Relaxed structures from a DFT study of Rh on Te's site in TeO2 (P41212)

They can include metastable forms and reference structures, such as a clean host or a free molecule. Learned potentials proposed many of the starting structures, and made any amorphous part.

A periodic cell (O32RhTe15, net moment 1 μB), relaxed in HSE06 with forces of up to 0.14 eV/Å left:
48
Lattice="-9.6885 0 0 0 -9.6885 0 -4.8443 -4.8443 7.7035" pbc="T T T"
Te -9.506 -4.742 0.003
O -8.251 -1.296 0.343
O -7.974 -6.086 0.501
O -3.14 -6.031 0.534
O -3.148 -1.23 0.486
O -8.944 -8.588 1.35
O -4.111 -8.471 1.435
O -4.177 -3.604 1.438
O -8.942 -3.696 1.46
Te -7.548 -2.203 1.836
Te -7.541 -7.271 1.901
Te -2.592 -7.097 1.979
Te -2.603 -2.273 1.952
O -11.058 -10.335 2.417
O -6.235 -10.268 2.466
O -11.028 -5.468 2.461
O -6.195 -5.641 2.686
O -8.653 -11.42 3.261
O -3.77 -11.441 3.315
O -8.722 -6.745 3.265
O -3.709 -6.605 3.396
Te -9.869 -9.791 3.748
Te -5.032 -9.824 3.833
Te -9.813 -5.048 3.821
Te -5.003 -4.969 3.92
O -11.433 -8.504 4.349
O -11.29 -3.561 4.325
O -6.58 -3.627 4.335
O -6.468 -8.38 4.45
O -5.56 -10.908 5.269
O -10.317 -10.842 5.253
O -10.41 -6.065 5.272
O -5.388 -5.847 5.592
Te -7.055 -12.307 5.823
Te -11.827 -12.178 5.75
Te -11.969 -7.419 5.777
Te -7.062 -7.375 5.902
O -13.102 -4.171 6.137
O -13.238 -9.02 6.314
O -8.362 -8.921 6.334
O -8.347 -4.193 6.313
O -5.864 -12.902 7.154
O -10.746 -12.755 7.166
O -10.832 -7.948 7.173
O -5.963 -7.964 7.287
Rh -14.251 -14.34 7.426
Te -9.502 -14.374 7.701
Te -9.519 -9.51 7.696

A periodic cell (O32RhTe15, charge -2, net moment 1 μB), relaxed in HSE06 with forces of up to 0.11 eV/Å left:
48
Lattice="-9.6885 0 0 0 -9.6885 0 -4.8443 -4.8443 7.7035" pbc="T T T"
Rh -9.291 -9.288 0.007
Te -9.554 -4.686 0.016
Te -4.681 -4.677 0.006
O -3.092 -6.007 0.522
O -7.927 -1.067 0.469
O -3.08 -1.127 0.537
O -8.132 -6.059 0.608
O -4.167 -8.398 1.386
O -4.124 -3.562 1.391
O -9.001 -3.541 1.39
O -9.154 -8.386 1.81
Te -2.544 -7.151 1.904
Te -7.458 -2.177 1.868
Te -2.522 -2.212 1.95
Te -7.624 -7.256 1.982
O -10.84 -5.585 2.42
O -6.08 -5.539 2.413
O -11.032 -10.345 2.531
O -6.111 -10.317 2.458
O -8.562 -11.391 3.298
O -3.726 -11.435 3.317
O -3.615 -6.59 3.32
O -8.436 -6.515 3.519
Te -4.993 -5.006 3.801
Te -9.852 -9.836 3.916
Te -4.982 -9.825 3.859
Te -9.814 -4.967 3.86
O -11.363 -3.592 4.198
O -6.594 -8.572 4.401
O -11.438 -8.459 4.397
O -6.551 -3.719 4.42
O -5.501 -6.189 5.183
O -5.474 -10.958 5.257
O -10.383 -10.925 5.302
O -10.431 -5.997 5.296
Te -12.103 -12.466 5.734
Te -7.026 -12.299 5.847
Te -11.999 -7.385 5.811
Te -7.059 -7.364 5.766
O -13.235 -4.306 5.906
O -13.248 -9.009 6.329
O -8.411 -8.963 6.324
O -8.391 -4.154 6.326
O -10.908 -12.974 7.11
O -5.917 -12.771 7.248
O -10.858 -7.936 7.194
O -5.976 -7.921 7.181
Te -9.535 -14.395 7.702

A periodic cell (O32RhTe15, charge -4, net moment 1 μB), relaxed in HSE06 with forces of up to 0.15 eV/Å left:
48
Lattice="-9.6885 0 0 0 -9.6885 0 -4.8443 -4.8443 7.7035" pbc="T T T"
Rh -8.937 -8.919 0.037
Te -9.609 -4.674 0.005
Te -4.709 -4.705 0.012
O -3.132 -6.021 0.538
O -7.891 -1.226 0.492
O -3.046 -1.154 0.587
O -8.145 -5.866 0.666
O -4.162 -8.454 1.377
O -4.128 -3.568 1.372
O -9.135 -3.509 1.402
Te -7.83 -7.417 1.753
O -9.477 -8.318 1.943
Te -2.52 -7.165 1.893
Te -7.482 -2.3 1.903
Te -2.519 -2.248 2.007
O -5.968 -5.521 2.31
O -10.872 -5.595 2.398
O -6.139 -10.38 2.455
O -11.094 -10.397 2.639
O -3.787 -11.482 3.319
O -8.583 -11.423 3.317
O -3.59 -6.6 3.319
O -8.467 -6.472 3.466
Te -5.023 -9.863 3.85
Te -9.777 -5.016 3.831
Te -4.983 -5.017 3.751
Te -9.869 -9.836 3.966
O -11.331 -3.589 4.208
O -6.637 -8.635 4.393
O -11.445 -8.439 4.399
O -6.576 -3.734 4.391
O -5.551 -6.241 5.08
O -5.532 -10.981 5.248
O -10.435 -6.024 5.295
O -10.4 -10.843 5.393
Te -7.091 -7.368 5.7
Te -12.174 -12.643 5.835
Te -7.137 -12.315 5.801
Te -12.007 -7.356 5.816
O -13.12 -4.576 5.841
O -13.304 -8.99 6.322
O -8.424 -8.974 6.344
O -8.349 -4.283 6.304
O -10.731 -12.998 7.036
O -6.006 -7.887 7.125
O -6.066 -12.724 7.215
O -10.869 -7.967 7.177
Te -9.513 -14.458 7.695

A periodic cell (O32RhTe15, charge -5), relaxed in HSE06 with forces of up to 0.12 eV/Å left:
48
Lattice="-9.6885 0 0 0 -9.6885 0 -4.8443 -4.8443 7.7035" pbc="T T T"
O -7.582 -0.884 0.081
O -3.103 -6.004 0.55
O -8.258 -5.953 0.626
O -2.945 -1.091 0.605
O -4.201 -3.485 1.224
O -9.222 -3.409 1.324
O -4.143 -8.43 1.351
O -9.262 -8.403 1.702
Te -7.703 -1.775 1.782
Te -7.776 -7.273 1.913
Te -2.542 -7.119 1.924
Te -2.55 -2.299 1.963
O -6.21 -5.544 2.331
O -6.081 -10.156 2.377
O -10.923 -5.52 2.458
O -10.984 -10.659 2.724
O -3.818 -11.451 3.258
O -3.712 -6.568 3.262
O -8.521 -6.561 3.49
Te -5.116 -4.948 3.677
Te -4.959 -9.79 3.8
Te -9.861 -4.846 3.857
Te -9.71 -10.179 4.07
O -8.714 -11.777 4.207
O -11.461 -8.283 4.228
O -6.631 -8.551 4.324
O -11.296 -3.532 4.256
O -6.577 -3.699 4.404
O -5.644 -6.166 5.037
O -5.54 -10.903 5.162
O -10.441 -5.895 5.303
O -3.615 -4.562 5.536
O -10.666 -10.59 5.609
Te -7.147 -7.333 5.647
Te -12.02 -7.31 5.675
Te -12.283 -12.674 5.903
Te -7.043 -12.306 5.863
O -13.317 -8.954 6.305
O -8.409 -9.049 6.252
O -8.299 -4.253 6.338
O -10.762 -13.041 7.012
O -10.804 -7.936 6.979
O -5.768 -12.772 7.133
O -6.047 -7.848 7.054
Rh -13.813 -13.932 7.497
Te -9.664 -9.478 7.576
Te -9.496 -14.457 7.693
Te -14.494 -9.447 7.674

A periodic cell (O32RhTe15, charge -1, net moment 2 μB), relaxed in HSE06 with forces of up to 0.18 eV/Å left:
48
Lattice="-9.6885 0 0 0 -9.6885 0 -4.8443 -4.8443 7.7035" pbc="T T T"
Te -9.554 -4.686 0.008
Te -4.69 -4.693 0.007
O -3.109 -6.025 0.514
O -3.137 -1.171 0.526
O -7.942 -1.037 0.46
O -8.111 -6.087 0.61
O -4.17 -8.415 1.4
O -4.148 -3.6 1.416
O -8.997 -3.537 1.375
O -9.114 -8.478 1.756
Te -2.561 -7.15 1.912
Te -2.563 -2.25 1.943
Te -7.468 -2.165 1.856
Te -7.549 -7.214 2.002
O -6.117 -10.328 2.443
O -10.873 -5.579 2.418
O -6.137 -5.577 2.444
O -11.062 -10.355 2.499
O -8.581 -11.385 3.285
O -3.735 -11.448 3.323
O -3.645 -6.597 3.321
O -8.489 -6.569 3.497
Te -9.868 -9.836 3.839
Te -4.997 -9.826 3.848
Te -5.015 -5.036 3.831
Te -9.826 -4.99 3.85
O -11.398 -3.613 4.204
O -6.619 -8.581 4.378
O -11.434 -8.477 4.389
O -6.54 -3.716 4.425
O -10.425 -10.962 5.249
O -5.525 -6.215 5.196
O -5.486 -10.948 5.258
O -10.433 -6.007 5.294
Te -11.987 -12.312 5.685
Te -11.992 -7.408 5.808
Te -7.088 -7.401 5.765
Te -6.995 -12.299 5.86
O -13.305 -4.261 5.96
O -13.234 -9.025 6.325
O -8.432 -8.999 6.31
O -8.343 -4.157 6.352
O -10.898 -12.92 7.08
O -5.996 -7.969 7.172
O -10.854 -7.941 7.2
O -5.834 -12.739 7.251
Te -9.516 -14.398 7.698
Rh -14.008 -14.024 7.664

A periodic cell (O32RhTe15, net moment 3 μB), relaxed in HSE06 with forces of up to 0.14 eV/Å left:
48
Lattice="-9.6885 0 0 0 -9.6885 0 -4.8443 -4.8443 7.7035" pbc="T T T"
Te -4.668 -9.56 0.005
O -8.046 -1.032 0.438
O -3.096 -6.026 0.5
O -3.152 -1.175 0.529
O -8.074 -6.085 0.619
O -4.172 -8.408 1.399
O -4.149 -3.611 1.416
O -9.005 -3.524 1.367
O -9.101 -8.528 1.721
Te -2.569 -7.137 1.914
Te -2.581 -2.265 1.944
Te -7.497 -2.172 1.855
Te -7.402 -7.089 2.041
O -6.144 -10.34 2.433
O -10.885 -5.574 2.425
O -11.086 -10.364 2.518
O -6.121 -5.558 2.451
O -3.758 -11.476 3.329
O -8.589 -11.393 3.288
O -3.66 -6.585 3.323
O -8.473 -6.561 3.483
Te -5.012 -9.86 3.847
Te -9.879 -9.823 3.827
Te -9.835 -4.981 3.85
Te -4.977 -5.026 3.876
O -11.393 -3.601 4.216
O -6.608 -8.562 4.365
O -11.418 -8.478 4.378
O -6.542 -3.721 4.402
O -5.522 -6.199 5.211
O -5.506 -10.964 5.278
O -10.398 -10.947 5.265
O -10.429 -6.013 5.288
Te -11.937 -12.251 5.677
Te -11.977 -7.406 5.796
Te -7.099 -7.417 5.767
Te -7.014 -12.34 5.852
O -13.331 -4.239 5.978
O -13.228 -9.024 6.311
O -8.428 -8.998 6.289
O -8.353 -4.17 6.338
O -10.909 -12.91 7.089
O -5.996 -7.989 7.169
O -10.847 -7.932 7.196
O -5.863 -12.893 7.255
Rh -13.991 -14 7.701
Te -14.397 -9.514 7.692
Te -9.527 -9.533 7.696

A periodic cell (O32RhTe15, charge +4, net moment 3 μB), relaxed in DD-RSH-CAM with forces of up to 0.14 eV/Å left:
48
Lattice="-9.6885 0 0 0 -9.6885 0 -4.8443 -4.8443 7.7035" pbc="T T T"
O -3.051 -5.648 0.514
O -2.921 -0.933 0.475
O -7.811 -5.88 0.557
O -1.595 -8.08 0.66
O -8.386 -1.062 0.822
Rh -9.826 -9.412 0.87
O -4.128 -8.128 1.162
O -4.202 -3.295 1.306
O -8.994 -3.559 1.444
Te -2.652 -6.974 1.672
Te -2.658 -2.217 1.789
O -8.946 -8.356 1.901
Te -7.442 -2.237 1.861
Te -7.11 -6.819 1.953
O -6.156 -10.347 2.32
O -10.771 -6.041 2.331
O -5.799 -5.456 2.405
O -10.615 -10.266 2.467
O -3.591 -11.237 3.229
O -3.471 -6.729 3.277
O -8.22 -6.337 3.372
O -8.146 -11.721 3.686
Te -5.076 -9.821 3.728
Te -9.851 -5.186 3.767
Te -4.88 -5.056 3.998
Te -9.867 -9.687 4.088
O -11.429 -8.682 4.449
O -6.665 -8.68 4.39
O -11.571 -3.916 4.415
O -6.427 -3.927 4.429
O -5.601 -11.111 4.981
O -10.291 -6.355 5.11
O -5.395 -6.394 5.123
O -10.398 -11.106 5.191
Te -7.211 -12.2 5.313
Te -11.867 -12.28 5.643
Te -7.033 -7.455 5.727
Te -11.981 -7.407 5.74
O -8.535 -4.097 6.019
O -8.604 -8.906 6.214
O -13.251 -8.898 6.282
O -4.453 -13.767 6.936
O -10.952 -12.953 7.095
O -6.037 -8.072 7.174
O -10.936 -7.86 7.2
Te -9.434 -14.279 7.551
Te -14.321 -9.456 7.691
Te -9.594 -9.35 7.698

A periodic cell (O32RhTe15, charge +3, net moment 2 μB), relaxed in DD-RSH-CAM with forces of up to 0.22 eV/Å left:
48
Lattice="-9.6885 0 0 0 -9.6885 0 -4.8443 -4.8443 7.7035" pbc="T T T"
O -3.086 -5.706 0.493
O -2.986 -0.975 0.478
O -7.997 -6.025 0.589
O -1.546 -8.034 0.671
Rh -9.774 -9.385 0.826
O -8.287 -1.003 0.832
O -4.089 -8.191 1.218
O -4.204 -3.349 1.341
O -8.93 -3.556 1.407
Te -2.631 -6.987 1.686
Te -7.404 -2.225 1.843
Te -2.656 -2.233 1.793
Te -7.345 -7.049 1.971
O -9 -8.335 2.095
O -6.073 -10.343 2.326
O -10.829 -5.909 2.343
O -10.605 -10.295 2.411
O -5.89 -5.588 2.374
O -3.553 -11.245 3.249
O -3.471 -6.727 3.283
O -8.263 -6.365 3.447
O -8.144 -11.662 3.648
Te -5.037 -9.812 3.752
Te -9.86 -5.162 3.792
Te -4.949 -5.089 3.876
Te -9.846 -9.643 3.985
O -6.48 -3.902 4.35
O -6.632 -8.671 4.407
O -11.418 -8.636 4.376
O -11.553 -3.887 4.415
O -5.586 -11.115 4.984
O -10.409 -11.06 5.13
O -10.35 -6.307 5.141
O -5.404 -6.347 5.13
Te -7.221 -12.185 5.272
Te -11.843 -12.232 5.628
Te -11.992 -7.431 5.727
Te -7.014 -7.43 5.739
O -8.498 -4.103 6.065
O -13.214 -8.992 6.282
O -8.558 -8.883 6.262
O -14.043 -13.659 6.993
O -10.903 -12.876 7.084
O -5.987 -8.015 7.169
O -10.935 -7.876 7.18
Te -9.445 -14.272 7.568
Te -14.315 -9.489 7.7
Te -9.587 -9.378 7.695

A periodic cell (O32RhTe15, charge +2, net moment 3 μB), relaxed in DD-RSH-CAM:
48
Lattice="-9.6885 0 0 0 -9.6885 0 -4.8443 -4.8443 7.7035" pbc="T T T"
Te -4.624 -9.509 0.007
Te -9.474 -4.732 0.011
Te -4.67 -4.656 0.032
O -8.28 -1.345 0.284
O -3.176 -1.2 0.525
O -7.886 -6.021 0.618
O -3.151 -5.966 0.572
O -9.049 -8.759 1.158
O -4.102 -8.41 1.403
O -4.186 -3.587 1.447
O -8.992 -3.669 1.457
Te -7.611 -2.216 1.806
Te -2.646 -7.042 1.989
Te -2.653 -2.256 1.966
Te -7.315 -7.003 2.067
O -6.273 -10.321 2.45
O -11.119 -10.342 2.474
O -11.084 -5.471 2.533
O -6.164 -5.594 2.703
O -8.7 -11.368 3.191
O -8.685 -6.667 3.245
O -3.811 -11.442 3.317
O -3.797 -6.558 3.378
Te -9.887 -9.755 3.698
Te -5.091 -9.899 3.81
Te -9.866 -5.025 3.848
Te -4.942 -4.947 3.973
O -6.54 -3.697 4.33
O -11.405 -8.564 4.389
O -6.518 -8.396 4.427
O -11.287 -3.536 4.388
O -5.628 -10.958 5.236
O -10.207 -10.822 5.234
O -10.428 -6.097 5.243
O -5.325 -5.8 5.618
Te -11.633 -12.01 5.724
Te -7.07 -12.367 5.778
Te -11.918 -7.466 5.796
Te -7.134 -7.529 5.926
O -13.154 -4.158 6.227
O -8.355 -8.981 6.35
O -8.351 -4.212 6.303
O -13.163 -9.039 6.376
O -5.908 -13.003 7.091
O -10.697 -12.709 7.135
O -10.75 -7.96 7.144
O -5.941 -8.062 7.229
Rh -4.623 -4.749 7.292

A periodic cell (O32RhTe15, charge +1, net moment 2 μB), relaxed in DD-RSH-CAM with forces of up to 0.16 eV/Å left:
48
Lattice="-9.6885 0 0 0 -9.6885 0 -4.8443 -4.8443 7.7035" pbc="T T T"
Te -4.647 -9.506 0.003
Te -9.461 -4.733 0.02
Te -4.665 -4.638 0.006
O -8.193 -1.328 0.316
O -3.168 -1.189 0.507
O -7.841 -5.958 0.611
O -3.167 -5.968 0.583
O -8.927 -8.649 1.164
O -4.108 -8.419 1.401
O -4.172 -3.554 1.407
O -9.006 -3.653 1.458
Te -7.592 -2.216 1.824
Te -2.643 -2.249 1.94
Te -2.636 -7.054 1.986
Te -7.337 -7.027 2.033
O -11.088 -10.323 2.426
O -6.257 -10.319 2.466
O -11.084 -5.469 2.524
O -6.184 -5.626 2.737
O -8.696 -11.382 3.211
O -8.712 -6.679 3.206
O -3.785 -11.423 3.3
O -3.774 -6.585 3.382
Te -9.9 -9.785 3.723
Te -5.075 -9.89 3.82
Te -9.87 -5.024 3.845
Te -4.959 -4.962 3.999
O -11.427 -8.549 4.378
O -6.501 -8.401 4.433
O -6.551 -3.713 4.367
O -11.289 -3.576 4.383
O -5.6 -10.964 5.234
O -10.322 -10.858 5.217
O -10.421 -6.102 5.239
O -5.347 -5.855 5.605
Te -11.74 -12.115 5.749
Te -7.063 -12.365 5.806
Te -11.937 -7.45 5.785
Te -7.097 -7.49 5.915
O -13.137 -4.184 6.175
O -8.348 -8.961 6.339
O -8.375 -4.199 6.305
O -13.185 -9.018 6.368
O -5.923 -12.973 7.123
O -10.706 -12.721 7.143
O -10.767 -7.958 7.13
O -5.95 -8.064 7.238
Rh -4.637 -4.752 7.367

A periodic cell (O32RhTe15, net moment 1 μB), relaxed in DD-RSH-CAM with forces of up to 0.16 eV/Å left:
48
Lattice="-9.6885 0 0 0 -9.6885 0 -4.8443 -4.8443 7.7035" pbc="T T T"
Te -9.482 -4.72 0.002
O -8.221 -1.264 0.378
O -7.981 -6.047 0.532
O -3.153 -1.19 0.515
O -3.16 -5.982 0.58
O -8.949 -8.546 1.317
O -4.104 -8.435 1.405
O -8.948 -3.668 1.436
O -4.176 -3.559 1.408
Te -7.574 -2.191 1.841
Te -7.576 -7.263 1.884
Te -2.637 -2.254 1.947
Te -2.617 -7.07 1.98
O -11.092 -10.347 2.455
O -6.261 -10.285 2.494
O -11.053 -5.479 2.489
O -6.217 -5.675 2.724
O -8.691 -11.4 3.226
O -8.752 -6.737 3.223
O -3.797 -11.424 3.285
O -3.726 -6.6 3.381
Te -9.895 -9.807 3.744
Te -5.06 -9.85 3.829
Te -9.829 -5.079 3.813
Te -5.027 -4.999 3.923
O -11.425 -8.536 4.377
O -6.569 -3.666 4.366
O -11.27 -3.594 4.355
O -6.467 -8.421 4.473
O -10.329 -10.867 5.223
O -5.568 -10.941 5.238
O -10.418 -6.101 5.234
O -5.379 -5.875 5.568
Te -11.776 -12.183 5.739
Te -7.03 -12.334 5.821
Te -11.944 -7.44 5.776
Te -7.035 -7.404 5.895
O -13.084 -4.16 6.197
O -13.205 -9.009 6.347
O -8.33 -4.185 6.334
O -8.33 -8.907 6.368
O -5.863 -12.916 7.13
O -10.703 -12.746 7.129
O -10.796 -7.96 7.133
O -5.929 -7.966 7.255
Rh -14.246 -14.335 7.436
Te -9.477 -14.349 7.701
Te -9.494 -9.483 7.7

A periodic cell (O32RhTe15, charge -2, net moment 1 μB), relaxed in DD-RSH-CAM with forces of up to 0.14 eV/Å left:
48
Lattice="-9.6885 0 0 0 -9.6885 0 -4.8443 -4.8443 7.7035" pbc="T T T"
Rh -9.302 -9.299 0.007
Te -9.533 -4.663 0.018
Te -4.65 -4.647 0.007
O -7.942 -1.059 0.492
O -8.153 -6.026 0.641
O -3.102 -5.975 0.558
O -3.077 -1.094 0.566
O -4.163 -8.37 1.354
O -8.993 -3.522 1.371
O -4.11 -3.527 1.364
O -9.151 -8.359 1.788
Te -2.569 -7.127 1.908
Te -7.488 -2.158 1.875
Te -2.541 -2.187 1.948
Te -7.664 -7.231 1.983
O -10.866 -5.602 2.444
O -6.088 -5.535 2.437
O -6.142 -10.333 2.487
O -11.047 -10.353 2.55
O -8.594 -11.374 3.273
O -3.741 -11.415 3.29
O -3.637 -6.582 3.302
O -8.459 -6.503 3.503
Te -5.009 -5.023 3.807
Te -9.868 -9.851 3.909
Te -5.01 -9.853 3.859
Te -9.842 -4.996 3.858
O -11.35 -3.616 4.213
O -6.574 -8.587 4.429
O -11.43 -8.482 4.414
O -6.535 -3.752 4.444
O -5.491 -10.988 5.228
O -5.509 -6.204 5.164
O -10.381 -10.933 5.277
O -10.449 -6.022 5.271
Te -12.08 -12.506 5.732
Te -7.004 -12.333 5.841
Te -11.974 -7.412 5.807
Te -7.034 -7.383 5.768
O -13.208 -4.304 5.929
O -8.373 -4.146 6.345
O -13.221 -9.003 6.361
O -8.376 -8.951 6.352
O -10.876 -12.995 7.075
O -5.909 -12.785 7.226
O -10.824 -7.945 7.158
O -5.943 -7.918 7.152
Te -9.511 -14.373 7.7

A periodic cell (O32RhTe15, charge -4, net moment 1 μB), relaxed in DD-RSH-CAM with forces of up to 0.16 eV/Å left:
48
Lattice="-9.6885 0 0 0 -9.6885 0 -4.8443 -4.8443 7.7035" pbc="T T T"
Te -9.575 -4.68 0.011
Te -4.665 -4.665 0.042
Rh -9.016 -8.995 0.072
O -7.887 -1.284 0.459
O -3.133 -5.972 0.578
O -3.086 -1.092 0.616
O -8.2 -5.896 0.742
O -4.185 -8.39 1.323
O -9.116 -3.534 1.397
O -4.094 -3.522 1.364
Te -7.878 -7.523 1.667
Te -2.551 -7.15 1.886
Te -7.526 -2.305 1.9
O -9.502 -8.399 2.013
Te -2.543 -2.202 2
O -5.934 -5.458 2.323
O -10.875 -5.655 2.413
O -6.174 -10.39 2.467
O -11.158 -10.36 2.691
O -8.642 -11.389 3.24
O -3.814 -11.468 3.287
O -3.605 -6.591 3.297
O -8.497 -6.517 3.494
Te -5.058 -9.899 3.84
Te -9.732 -5.131 3.8
Te -4.966 -5.043 3.776
Te -9.901 -9.823 3.954
O -11.36 -3.507 4.119
O -6.619 -8.682 4.441
O -6.55 -3.783 4.447
O -11.42 -8.45 4.45
O -5.541 -6.284 5.05
O -5.534 -11.017 5.22
O -10.408 -10.886 5.348
O -10.487 -6.007 5.274
Te -12.06 -12.548 5.706
Te -7.06 -7.413 5.712
Te -7.12 -12.342 5.793
Te -11.974 -7.367 5.848
O -13.056 -4.421 5.914
O -8.348 -4.251 6.309
O -13.235 -8.993 6.393
O -8.377 -8.961 6.392
O -10.734 -12.977 6.979
O -5.958 -7.896 7.107
O -6.093 -12.703 7.23
O -10.808 -7.945 7.162
Te -9.514 -14.404 7.675

A periodic cell (O32RhTe15, charge -1, net moment 2 μB), relaxed in DD-RSH-CAM with forces of up to 0.13 eV/Å left:
48
Lattice="-9.6885 0 0 0 -9.6885 0 -4.8443 -4.8443 7.7035" pbc="T T T"
Te -9.534 -4.663 0.012
Te -4.658 -4.662 0.007
O -7.975 -1.015 0.491
O -8.138 -6.048 0.647
O -3.122 -5.989 0.561
O -3.13 -1.125 0.551
O -4.172 -8.388 1.37
O -8.988 -3.508 1.351
O -4.137 -3.548 1.379
O -9.104 -8.422 1.739
Te -2.591 -7.13 1.921
Te -2.58 -2.222 1.932
Te -7.496 -2.141 1.863
Te -7.61 -7.215 1.997
O -10.904 -5.604 2.447
O -11.066 -10.36 2.506
O -6.153 -10.345 2.483
O -6.153 -5.563 2.476
O -8.614 -11.367 3.253
O -3.743 -11.421 3.291
O -3.674 -6.602 3.309
O -8.516 -6.562 3.486
Te -9.892 -9.855 3.844
Te -5.031 -5.053 3.824
Te -5.022 -9.856 3.854
Te -9.854 -5.028 3.851
O -11.385 -3.638 4.217
O -6.586 -8.595 4.418
O -11.442 -8.513 4.403
O -6.521 -3.747 4.455
O -10.419 -10.983 5.213
O -5.491 -10.991 5.233
O -5.529 -6.212 5.19
O -10.459 -6.045 5.267
Te -11.969 -12.352 5.68
Te -11.974 -7.439 5.799
Te -7.056 -7.415 5.773
Te -6.97 -12.331 5.855
O -13.239 -4.242 5.969
O -8.388 -8.986 6.343
O -13.214 -9.025 6.354
O -8.329 -4.141 6.372
O -10.865 -12.94 7.045
O -5.955 -7.957 7.149
O -5.822 -12.791 7.227
O -10.824 -7.958 7.155
Rh -14.01 -14.042 7.642
Te -9.495 -14.376 7.698

A periodic cell (O32RhTe15, net moment 3 μB), relaxed in DD-RSH-CAM with forces of up to 0.18 eV/Å left:
48
Lattice="-9.6885 0 0 0 -9.6885 0 -4.8443 -4.8443 7.7035" pbc="T T T"
Te -4.644 -9.538 0.003
O -3.114 -5.992 0.535
O -8.054 -1.019 0.464
O -3.158 -1.142 0.557
O -8.078 -6.051 0.652
O -9 -3.502 1.343
O -4.165 -8.382 1.368
O -4.141 -3.58 1.388
O -9.101 -8.49 1.69
Te -2.597 -7.114 1.913
Te -2.608 -2.242 1.942
Te -7.522 -2.148 1.85
Te -7.42 -7.059 2.048
O -11.106 -10.374 2.535
O -6.173 -10.351 2.463
O -10.913 -5.592 2.453
O -6.139 -5.564 2.487
O -8.624 -11.374 3.25
O -3.778 -11.46 3.299
O -3.689 -6.579 3.3
O -8.493 -6.551 3.464
Te -5.037 -9.883 3.847
Te -9.907 -9.845 3.826
Te -4.996 -5.052 3.881
Te -9.86 -5.005 3.85
O -11.386 -3.624 4.234
O -6.596 -8.583 4.393
O -11.414 -8.509 4.401
O -6.522 -3.757 4.439
O -10.405 -10.969 5.231
O -5.518 -10.992 5.247
O -5.53 -6.222 5.194
O -10.445 -6.043 5.259
Te -11.911 -12.274 5.671
Te -11.954 -7.434 5.797
Te -7.077 -7.444 5.769
Te -6.99 -12.364 5.856
O -13.295 -4.235 6.007
O -13.204 -9.016 6.341
O -8.398 -8.989 6.318
O -8.331 -4.164 6.362
O -10.877 -12.918 7.057
O -5.964 -7.996 7.141
O -5.849 -12.9 7.228
O -10.814 -7.951 7.161
Rh -13.968 -13.977 7.702
Te -14.375 -9.49 7.693
Te -9.505 -9.511 7.696

A periodic cell (O32RhTe15, charge +4, atomic moments summing to 2.7 μB), relaxed in HSE06 with forces of up to 0.14 eV/Å left:
48
Lattice="-9.6885 0 0 0 -9.6885 0 -4.8443 -4.8443 7.7035" pbc="T T T"
O -3.068 -5.747 0.45
O -2.965 -1 0.423
O -7.9 -5.985 0.538
O -1.542 -8.094 0.65
Rh -9.728 -9.365 0.835
O -8.347 -1.056 0.762
O -4.103 -8.236 1.262
O -4.184 -3.372 1.346
O -8.974 -3.571 1.437
Te -2.645 -7.008 1.705
Te -2.624 -2.243 1.787
Te -7.417 -2.255 1.855
O -8.913 -8.345 2.009
Te -7.188 -6.924 1.968
O -6.099 -10.351 2.287
O -10.774 -6.004 2.336
O -10.573 -10.285 2.402
O -5.815 -5.517 2.355
O -3.545 -11.246 3.255
O -3.481 -6.706 3.327
O -8.213 -6.326 3.436
O -8.187 -11.632 3.672
Te -5.033 -9.803 3.729
Te -9.86 -5.14 3.818
Te -4.896 -5.028 3.937
Te -9.833 -9.672 4.063
O -6.644 -8.608 4.335
O -6.477 -3.856 4.291
O -11.426 -8.636 4.374
O -11.585 -3.916 4.436
O -5.598 -11.063 5.03
O -10.413 -11.076 5.204
O -10.307 -6.314 5.188
O -5.401 -6.294 5.187
Te -7.225 -12.172 5.304
Te -11.898 -12.255 5.678
Te -12.018 -7.418 5.735
Te -7.046 -7.403 5.721
O -8.536 -4.111 6.018
O -13.28 -8.973 6.228
O -8.628 -8.913 6.185
O -14.037 -13.642 6.955
O -10.948 -12.909 7.146
O -6.057 -8.065 7.185
O -10.992 -7.885 7.242
Te -9.455 -14.321 7.56
Te -14.35 -9.498 7.687
Te -9.615 -9.402 7.694

A periodic cell (O32RhTe15, charge +3, atomic moments summing to 1.8 μB), relaxed in HSE06 with forces of up to 0.11 eV/Å left:
48
Lattice="-9.6885 0 0 0 -9.6885 0 -4.8443 -4.8443 7.7035" pbc="T T T"
Te -9.492 -4.673 -0.001
O -3.081 -5.747 0.446
O -2.996 -1.011 0.446
O -1.558 -8.07 0.645
O -7.99 -6.052 0.56
Rh -9.745 -9.394 0.778
O -8.246 -1.021 0.767
O -4.106 -8.226 1.284
O -8.935 -3.576 1.43
O -4.197 -3.386 1.371
Te -2.629 -6.997 1.704
Te -2.618 -2.252 1.798
Te -7.381 -2.242 1.838
Te -7.318 -7.064 1.975
O -9.004 -8.351 2.111
O -6.032 -10.349 2.306
O -10.809 -5.892 2.327
O -5.867 -5.578 2.348
O -10.584 -10.333 2.373
O -3.513 -11.252 3.281
O -3.467 -6.698 3.326
O -8.241 -6.361 3.47
O -8.168 -11.609 3.653
Te -5.001 -9.798 3.761
Te -9.847 -5.127 3.817
Te -4.934 -5.048 3.877
Te -9.82 -9.646 3.976
O -11.422 -8.61 4.327
O -6.507 -3.86 4.288
O -6.627 -8.635 4.373
O -11.572 -3.891 4.411
O -5.571 -11.085 5.036
O -10.424 -11.047 5.163
O -10.337 -6.286 5.187
O -5.397 -6.297 5.17
Te -7.227 -12.161 5.293
Te -11.885 -12.229 5.651
Te -12.016 -7.423 5.719
Te -7.034 -7.4 5.738
O -8.513 -4.097 6.055
O -13.251 -9.009 6.239
O -8.592 -8.885 6.227
O -14.035 -13.644 6.953
O -10.933 -12.882 7.124
O -6.023 -8.022 7.198
O -10.981 -7.879 7.222
Te -9.465 -14.293 7.581
Te -9.609 -9.407 7.697
